Simulation summary

Task: estimate the HSE06@PBE result for AgYO₂ in No. 194 (-1.5% isotropic strain within the (11-20) plane).
Answer: calculated smallest valence-to-conduction band gap at the same k-point 4.313 eV

Q: What does PBE0 give for wurtzite InN?
A: The calculated electronic band gap is 1.42 eV.
Experiment gives InN (P63mc) a band gap of 0.7 eV (approximate).

Task: estimate the DFT-r2SCAN result for TiSiC2 in P3m1 (remark: doubtful).
Answer: conduction-band effective mass 0.31 m0

Task: estimate the MACE-MPA-0 (machine-learned potential) result for Hf₂SiO in No. 166 (remark: doubtful: it relaxed to a cell whose proportions differ from the given one's by over 8%).
Answer: frequency of the lowest Γ-point optical mode (negative values denote imaginary frequencies) 63.06 1/cm

Q: What does DFT-PBE give for PdSi2 in P63/mmc?
A: The near-Fermi-level density of states (DOS, window half-width ≈ 0.2 eV) is 0.434 states/eV per atom.

Q: What does DFT-PBEsol give for Sr3SiSe in P3m1?
A: The heat of formation is -0.89 eV/atom.

Task: estimate the DFT-PBE result for Ag6SnBi in Pmm2.
Answer: near-Fermi-level density of states (DOS, window half-width ≈ 0.2 eV) 0.262 states/eV per atom

Task: estimate the revTPSS result for cubic perovskite SrTiO₃.
Answer: calculated smallest valence-to-conduction band gap at the same k-point 2.254 eV
Experimentally, it has a smallest direct gap of 3.75 eV (perovskite, ellipsometry).

Task: estimate the PET-MAD-S 1.6 (machine-learned potential) result for CdTe in No. 194.
Answer: Hill shear modulus 4.65 GPa, Hill-averaged Young's modulus 13.55 GPa, energy relative to wurtzite 186.6 meV/atom, Voigt-Reuss-Hill Poisson ratio ν_VRH 0.455, polycrystalline longitudinal sound velocity 2.846 km/s and transverse sound velocity vt of the polycrystalline aggregate 0.817 km/s
In experiments on CdTe (F-43m), the shear modulus is 14.2 GPa and the Poisson's ratio is 0.4. In experiments on CdTe (zincblende, F-43m), the Young's modulus is 37 GPa, the longitudinal speed of sound is 3.35 km/s and the transverse speed of sound is 1.7 km/s (300 K).

Q: What does DFT-PBEsol give for a sheet of C (-1.2% biaxial strain in its plane)?
A: The frequency of the lowest Γ-point optical mode (negative values denote imaginary frequencies) is 870.5 1/cm.

Task: estimate the AM05 result for Ac3Si in P63/mmc.
Answer: calculated electronic band gap 0.00 eV

Q: What does DFT-PBE give for Hf₂MoN₃ in No. 71?
A: The lattice parameter a is 3.150 Å, the lattice constant b is 4.478 Å, the unit-cell edge length c is 9.536 Å, the density is 12.22 g/cm3 and the mean NN distance is 2.215 Å.

Q: What does WC give for a nanosheet of ordered TiTe₁.₅S₀.₅ (isotropic in-plane strain of -3%)?
A: The calculated electronic band gap is 0.00 eV.

Q: What does DFT (LDA) give for Mo₃Co in No. 65 (remark: doubtful)?
A: The near-Fermi-level density of states (DOS, window half-width ≈ 0.2 eV) is 0.713 states/eV per atom.

Q: What does DFT-PBEsol give for SnSSe in No. 9 (-1.6% uniaxial strain parallel to [010])?
A: The mh* (harmonic average over directions) is 0.414 m0, the strain energy is 0.235 meV/atom and the uniaxial stress (+ tensile, − compressive) is -0.135 GPa.

Task: estimate the DFT-PBEsol result for CsMn₂P₂ in No. 139.
Answer: cell volume per atom 20.4 Å^3/atom
In the lab, CsMn2P2 (I4/mmm) shows a volume of 23.87 Å³/atom (diffraction).

Q: What does DFT-PBEsol give for BeLa₃PS₄ in No. 215 (-2% isotropic strain within the (001) plane)?
A: The calculated smallest valence-to-conduction band gap at the same k-point is 1.297 eV.

Task: estimate the GW (G0W0 from PBE) result for rock-salt PbTe in Fm-3m.
Answer: calculated electronic band gap 1.16 eV
Measurements on PbTe (Fm-3m) find a band gap of 0.32 eV (rock salt, 300 K, earlier experiment).

Task: estimate the PET-OMat-S (machine-learned potential) result for ordered Ga₀.₅Al₀.₅As in No. 156.
Answer: cell volume per atom 23.7 Å^3/atom

Q: What does DFT-r2SCAN give for Zr₃Ge₃N₈ in No. 146 (+2% isotropic strain within the (0001) plane) (remark: doubtful)?
A: The conduction-band effective mass is 1.22 m0.

Q: What does PBE+D3(BJ) give for MgSiPAs in R3m?
A: The cell volume per atom is 22.2 Å^3/atom.

Task: estimate the DFT-r2SCAN result for Cd3ZnS4 in Cm (+2.4% uniaxial strain along [100], other dimensions held).
Answer: mean NN distance 2.460 Å, minimum first-shell distance around Cd 2.523 Å and maximum distance from Cd to its first-shell neighbors 2.594 Å

Q: What does DFT (LDA) give for Hf₃ZrTi₂N₆ in No. 2 (-1.6% isotropic strain within the (001) plane)?
A: The near-Fermi-level density of states (DOS, window half-width ≈ 0.4 eV) is 0.354 states/eV per atom.

Task: estimate the PBE0@PBE result for BeZnSeTe in No. 156 (+1.5% (0001) biaxial strain, out-of-plane dimension fixed).
Answer: calculated smallest valence-to-conduction band gap at the same k-point 2.669 eV

Q: What does PBEsol+D3(BJ) give for 2H-PbI₂ (-1.2% isotropic strain within the (0001) plane)?
A: The conduction-band effective mass is 0.27 m0.

Q: What does CHGNet 0.3.0 (machine-learned potential) give for B2 FeAl (-1.2% isotropic strain within the (001) plane)?
A: The cell volume per atom is 11.7 Å^3/atom.
Measurements on unstrained FeAl (Pm-3m) find a volume of 12.32 Å³/atom (diffraction).

Q: What does DFT (LDA) give for gamma-TiH in No. 131 (P = 7.5 GPa)?
A: The volume strain εV is -4.708 %.

Task: estimate the DFT (LDA) result for CrPbO₄ in No. 65 (-1% isotropic strain within the (001) plane).
Answer: near-Fermi-level density of states (DOS, window half-width ≈ 0.2 eV) 0.443 states/eV per atom, DOS spin polarization near EF 94.15 % and highest spin moment of any atom 1.857 Bohr magnetons

Q: What does HSE06@PBE give for Na2Zn2CSe in P4mm (+1.2% uniaxial strain along [001])?
A: The calculated smallest valence-to-conduction band gap at the same k-point is 1.295 eV.

Q: What does DFT (LDA) give for a nanosheet of VSn₂PtS₈ (isotropic in-plane strain of +1.6%)?
A: The near-Fermi-level density of states (DOS, window half-width ≈ 0.2 eV) is 0.300 states/eV per atom, the DOS spin polarization near EF is 87.45 %, the highest spin moment of any atom is 0.830 Bohr magnetons, the strain energy is 4.850 meV/atom and the mean in-plane 2D stress (positive = tensile) is 1.399 N/m.

Task: estimate the DFT-PBEsol result for LaAlO₃ in No. 140.
Answer: lattice parameter a 5.329 Å, unit-cell edge length c 7.593 Å, density 6.588 g/cm3, mean NN distance 2.022 Å and shortest Al nearest-neighbor distance 1.898 Å
When LaAlO3 (rhombohedral perovskite, R-3c) is measured, the density is 6.51 g/cm³.

Q: What does PBE+D3(BJ) give for Mo3WS8 in Pmm2 (-0.8% biaxial strain in the (010) plane) (remark: doubtful)?
A: The conduction-band effective mass is 0.66 m0.